Simulation summary

At the PBEsol level, orthorhombic tantalum(V) nitride shows an average volume per atom of 12.7 Å³ per atom. As measured, it has a volume of 12.82 Å³/atom (diffraction).
According to LDA, AgIF$_{6}$ [Fm$\bar{3}$m, #225] has an average volume per atom of 20.1 Å³ per atom.
According to r²SCAN, ZnPtHf [P2$_{1}$/m, #11] has an average volume per atom of 17.0 Å³ per atom.
According to WC, B19 MoRh [Pmma] has an average volume per atom of 14.4 Å³ per atom.